1. MnVC2 (space group P-6m2): MACE-MPA-0 (machine-learned potential) elastic stiffness constant C44 76.30 GPa, Poisson's ratio (Voigt–Reuss–Hill average) 0.348, aggregate compressional wave velocity VP 8.151 km s⁻¹, transverse sound velocity vt of the polycrystalline aggregate 3.936 km s⁻¹, ΘD (elastic) 641.3 K
2. SiGe (space group P21/m), under biaxial strain of +1.2% in the (001) plane: GGA-PBE lowest Γ-point phonon frequency excluding acoustic modes (imaginary reported as negative) 81.27 cm-1
3. TaWSSe3 (space group P3m1), under biaxial strain of -3.6% in the (11-20) plane: rVV10 density of states within about 0.2 eV of the Fermi energy 0.419 states/eV per atom, energy difference ΔE with respect to the unstrained lattice 21.00 meV per atom, average in-plane stress (tensile positive) -4.625 GPa
4. WMoSe2Te2 (space group P-6m2): optB88-vdW formation energy -0.31 eV/atom
5. PbCdS2 (space group P3m1), at 4 GPa: GGA-PBEsol volume per atom 26.8 Å³ per atom
6. WMoSe4 (space group P-6m2), under biaxial strain of -1.5% in the (0001) plane: PBE+D3(BJ) length of lattice vector a 3.227 Å, c-axis lattice parameter 12.82 Å, volumetric mass density 8.555 g cm⁻³, nearest-neighbor distance averaged over all atoms 2.521 Å, shortest W nearest-neighbour distance 2.525 Å, maximum first-shell bond length around tungsten 2.525 Å
7. HfGeO4 (space group I41/a), external pressure of 5 GPa: SevenNet-l3i5 (machine-learned potential) volume per atom 10.3 Å³ per atom; vs expt.: HfGeO4 (I41/a) at ambient pressure: volume = 10.34 Å³/atom (diffraction)
8. Hf2Zr4CS5 (space group P3m1): SevenNet-0 (machine-learned potential) (remark: doubtful: it relaxed to a cell whose proportions differ from the given one's by over 8%) formation energy -1.38 eV/atom